Simulation summary

compound & space group & experiment & method & result \\
\hline
F6 K2 Si1 & P-3m1, No. 164 & F6 K2 Si1 (Fm-3m): volume 14.99 Å³/atom (diffraction) & PBEsol & cell volume per atom 13.6 A^3/atom \\
WH2 & Fm-3m & - & r2SCAN & ΔHf 0.35 eV atom⁻¹ \\